DFT results

Mn₄ON₂ (#137) by DFT (r2SCAN) -> E_f -0.81 eV per atom
Mg₂AlCSb (#123) by DFT (r2SCAN) -> volume 16.5 Å³/atom
Zr₃Nb₂Bi₃ (#193) by DFT (r2SCAN) -> E_f -0.16 eV per atom
Li2SrSiS4 (I-42m) by hybrid DFT (HSE06) -> computed band-gap energy 3.76 eV; vs experiment: band gap 3.94 eV (powder, 295 K, diffuse reflectance)
Sr5Gd2Se4S4 (Cmmm) by DFT-PBE -> volume 29.5 Å³/atom
TiNb₂B₄ (#71) by DFT-PBE -> volume 10.2 Å³/atom
BeGa₂S₄ (#82) by G0W0 from r2SCAN, before the exciton -> computed G₀W₀ quasiparticle gap (excitonic effects neglected) 4.44 eV
Ag5SbS4 (Cmc21) by DFT-PBE -> ρ 5.87 g cm⁻³, E_compound − E_competing phases 18 meV/atom, cohesive energy E_c 2.86 eV per atom; vs experiment: density 6.271 g/cm³ (stephanite, natural mineral, specific gravity)
SrGeN₂ (#119) by DFT (r2SCAN) -> volume 13.1 Å³/atom
KYTe₂ (#166) by hybrid DFT (HSE06) -> computed smallest direct band-gap energy E_g,dir 3.03 eV
K₂MnVO₄ (#82) by DFT (r2SCAN) (remark: the magnetic order is undecided) -> maximum magnetic moment on an individual atom 3.84 Bohr magnetons, magnetization 0.00 T, energy gain of the FM state over the most stable alternative spin configuration -18.2 meV per magnetic atom
K₂Na₂PdSe₄ (#65) by hybrid DFT (HSE06) -> computed band-gap energy 0.41 eV
EuAl₂Ge₂ (#164) by DFT (r2SCAN) -> K_0 63 GPa
KPd₃Pb₂ (#191) by DFT (r2SCAN) -> ρ 9.23 g cm⁻³, E_compound − E_competing phases 52 meV/atom, cohesive energy E_c 3.41 eV per atom, electronic DOS g(E_F) 0.50 per eV per atom
CsAgP₂S₆ (#5) by hybrid DFT (HSE06) -> computed band-gap energy 3.23 eV
Ra2LuBiO6 (Fm-3m) by hybrid DFT (HSE06) -> computed smallest direct band-gap energy E_g,dir 3.22 eV